Calculated properties

formula & space group & system & theory & remark & result & measured \\
\hline
calcium nickel gallium silicide (CaNi2GaSi) & I4mm & - & DFT (PBEsol) & - & elastic stiffness constant C33 145.6 GPa; elastic stiffness constant C44 52.01 GPa; Drude ħω_p (rms average over x, y and z) 5.272 eV; bare in-plane plasma frequency ωp,ab 5.403 eV; ħω_p,c 5.001 eV; orientationally averaged ρλ figure of merit 9.613 10⁻¹⁶ Ω m² & - \\
sodium lithium hafnium oxide (Na2Li2HfO4) & C2/m & - & DFT-LDA & doubtful & orientationally averaged effective hole mass (harmonic average) 1.305 m₀ & - \\
Ba3NbSn2O9 & P-3m1 & - & DFT (r2SCAN) & - & unit-cell parameter a 5.905 Å; unit cell dimension c 7.260 Å; density 6.714 g/cm³; avg. NN distance rNN 2.219 Å & - \\
Hf4Nb4MgIn & Cmmm & - & PET-OMat-S (machine-learned potential) & - & lowest optical phonon frequency at Γ (imaginary shown as negative) 73.68 cm^-1 & - \\
titanium ruthenium germanide (TiRu2Ge) & Fm-3m & - & PET-MAD-S 1.6 (machine-learned potential) & - & volume per atom 13.8 Å3/atom & - \\
Al7P5As2 & R3m & - & r²SCAN+SOC & - & calculated energy band gap 1.48 eV & - \\
HfZrTiTe5S & P1 & - & r²SCAN+D3(BJ) & - & ΔHf -1.08 eV per atom & - \\
zirconium tin selenide (ZrSn2Se6) & P-3m1 & - & r²SCAN+D3(BJ) & - & lowest optical phonon frequency at Γ (imaginary shown as negative) 19.37 cm^-1 & - \\
ordered TlOCl0.5I0.25Br0.25 & Fmm2 & - & rVV10 & - & bulk modulus B0 32 GPa & - \\
LiAuTe & F-43m & - & DFT (r2SCAN) & - & ΔHf -0.64 eV per atom & - \\
Y2VAsO8 & I-4m2 & - & DFT (PBEsol) & - & S-wave velocity of the polycrystalline material 3.437 km s⁻¹; Debye temperature (elastic) 486.1 K & - \\
NaGaSe2 & P-3m1 & - & hybrid DFT (HSE06) & - & calculated Eg (direct) 2.113 eV; orientationally averaged effective hole mass (harmonic average) 0.437 m₀ & - \\
Nb4Pt intermetallic & Fmmm & - & AM05 & - & calculated energy band gap 0.00 eV & - \\
beta-ErH2 & - & -1% biaxial strain in the (110) plane & LDA+U & - & net spin moment 0.98 μ_B/atom & - \\
Au3SnBi2 & Fmmm & - & r²SCAN+SOC & - & density of states within about 0.4 eV of the Fermi energy 0.448 states/eV per atom & - \\
TiMnRhGe & F-43m & -0.8% biaxial strain in the (001) plane & DFT (PBEsol) & - & lowest optical phonon frequency at Γ (imaginary shown as negative) 216.8 cm^-1 & - \\
MgGeO3 & P21/m & - & r²SCAN+D3(BJ) & - & ΔHf -2.33 eV per atom & MgGeO3 (phase not stated): formation enthalpy -1208.3 kJ/mol (298 K) \\
Ge3SSeTe4 & P3m1 & on the lattice of Hf3SSeTe4 & rev-vdW-DF2 & - & density of states within about 0.2 eV of the Fermi energy 0.717 states/eV per atom & - \\
LaZn4In intermetallic & Cmmm & - & DFT (r2SCAN) & - & density 7.344 g/cm³; avg. NN distance rNN 2.730 Å; unit-cell parameter a 5.376 Å; b lattice parameter 10.16 Å; unit cell dimension c 4.267 Å; mean distance between the Zn site and its first-shell neighbors 2.804 Å & - \\
TlNO3 & R3m & - & vdW-DF-cx & doubtful: it relaxed to a cell whose proportions differ from the given one's by over 8% & volume per atom 16.4 Å3/atom & TlNO3 (Pnma): volume 15.61 Å³/atom (300 K, diffraction) \\
potassium hafnium iodide (K2HfI6) & R-3 & - & vdW-DF & doubtful & CBM effective mass 1.56 m₀ & - \\
WRu2Ni & I4/mmm & on the lattice of WCo2Ni & DFT (PBEsol) & - & lowest optical phonon frequency at Γ (imaginary shown as negative) 221.1 cm^-1 & - \\
TiCr3 intermetallic & Immm & - & OFR2 & - & ΔHf 0.06 eV per atom & - \\
Al7N2P4As & R3m & - & MACE-MPA-0 (machine-learned potential) & - & lowest optical phonon frequency at Γ (imaginary shown as negative) 46.81 cm^-1 & - \\
Cu5In intermetallic & C2/m & -1.5% biaxial strain in the (001) plane & hybrid DFT (HSE06) & - & volume per atom 13.3 Å3/atom & - \\
ordered HfGe0.5Si0.5O4 & C2/m & - & SevenNet-0+D3(BJ) (machine-learned potential) & - & volume per atom 10.6 Å3/atom & - \\
ordered In0.8Al0.2P0.2As0.8 & Imm2 & at 4.5 GPa & GW (G₀W₀@PBE) & - & calculated energy band gap 1.19 eV & - \\
Hf2H4SeS3 & Cm & - & GW (G₀W₀@PBEsol) & - & calculated energy band gap 2.06 eV & - \\
AlBP2 & R3m & at 8 GPa & WC & - & volume per atom 14.9 Å3/atom & - \\
ordered AlSe0.5S0.5 & P3m1 & - & r²SCAN+D3(BJ) & - & calculated energy band gap 1.67 eV & - \\
Cd2HgSSe2 & P3m1 & - & SevenNet-0 (machine-learned potential) & - & ΔHf -0.48 eV per atom & - \\
CoNiGeSi & Pmn2_1 & - & hybrid DFT (HSE06) & doubtful: it includes the strain energy of another functional's geometry & ΔHf -0.29 eV per atom & - \\